DFT results

Crystal, Space group, System, Functional, Remark, Result, expt.
zinc-blende ZnO, -, "Pt dopant on a Zn site (Pt_Zn), 1 in 16", PBEsol+U, -, largest single-site spin moment (m_max) 1.068 μ_B, -
Zr2AgIn, P4/mmm, -, vdW-DF-C09, -, calculated band gap E_g 0.00 eV, -
HgCd5S2Se4, #143, -, PBEsol+D3, -, calculated width of the largest electronic gap close to E_F 0.475 eV; calculated gap between the highest occupied and lowest unoccupied levels 0.475 eV, -
Pb4Sn2S3Se3, Cm, -, HSE, -, calculated width of the largest electronic gap close to E_F 0.591 eV; calculated gap between the highest occupied and lowest unoccupied levels 0.591 eV, -
Cs2TeI6, Fm-3m, "Br substituting for I, 1 in 24", HSE, -, calculated width of the largest electronic gap close to E_F 2.093 eV; calculated gap between the highest occupied and lowest unoccupied levels 2.093 eV, undoped Cs2TeI6 (Fm-3m): optical gap 1.52 eV (optical)
8H-CdI2, #156, -, r2SCAN+D3(BJ), -, lattice constant a 4.256 angstrom; unit-cell edge length c 27.70 angstrom, -
V4W3Mn, P4/mmm, "neutral W vacancy (8-fold site), 32-atom cell, from the pure elements", PET-OMat-S (machine-learned potential), -, energy of formation 3.27 eV, -
SnRhZrLi, #216, "neutral Rh vacancy (V_Rh), 32-atom cell", SOGGA11, doubtful, total magnetic moment per cell 0.000 μ_B; largest single-site spin moment (m_max) 0.000 μ_B, -
BiCuSr, #160, "(11-20) surface, 9.1 Å film", SOGGA, doubtful: it includes the strain energy of another functional's geometry, E_surf 0.72 J m⁻², -
InAu6Mg, #187, "neutral O at an interstitial site (O_i), 24-atom cell", optB88-vdW, -, density of states within about 0.4 eV of the Fermi energy 0.295 states/eV per atom, -
BaCaAu2In2, C2/m, -, r²SCAN, -, cell volume per atom 27.6 Å³ per atom, -
Mo2Ga2C, P63/mmc, "Zn substituting for Mo, 1 in 16", HSE, -, density of states within about 0.4 eV of the Fermi energy 0.255 states/eV per atom, -
NiSr4O6, #167, "Se dopant on an O site (Se_O), 8.33% Se", r2SCANh, "doubtful: the moment doesn't fit the electron count, so bands are partly filled on this k-mesh", calculated width of the largest electronic gap close to E_F 0.636 eV; calculated gap between the highest occupied and lowest unoccupied levels 0.000 eV; total magnetic moment per cell 1 μ_B; largest single-site spin moment (m_max) 0.680 μ_B, -
AlIr2W, #123, "(110) surface, 8.0 Å film", HSE, -, WF 4.82 eV, -
CsAuF6, R-3m, "(11-20) surface, 4.0 Å film", r²SCAN, -, E_surf 0.10 J m⁻², -
Ga3Nb4Ta, #140, "(101) surface, 9.1 Å film", GGA-PBEsol, -, calculated band gap E_g 0.00 eV, -
RhTa, #10, "(001) surface, 4.5 Å film", r²SCAN, -, E_surf 2.24 J m⁻², -
Bi2In2Zr3Hf5, #44, -, SevenNet-0 (machine-learned potential), doubtful: it relaxed to a cell whose proportions differ from the given one's by over 8%, cell volume per atom 22.9 Å³ per atom, -
AlGa3InP5, #44, -, r²SCAN, -, lowest optical phonon frequency at Γ (imaginary shown as negative) 66.31 cm^-1, -
KSb2Se4, P-1, -, vdW-DF-cx, -, calculated width of the largest electronic gap close to E_F 0.905 eV; calculated gap between the highest occupied and lowest unoccupied levels 0.905 eV, -
NiRu7Si12, C222, -, GGA-PBEsol, -, enthalpy of formation -0.60 eV/atom, -
SbVO4, #88, -, r2SCAN+rVV10, -, enthalpy of formation -2.03 eV/atom, -
SnS2, Pa-3, -, GGA-PBEsol, -, cell volume per atom 20.8 Å³ per atom, -
TaHf2TiSe8, #10, -, r2SCAN+D3(BJ)+SOC, -, cell volume per atom 23.6 Å³ per atom, -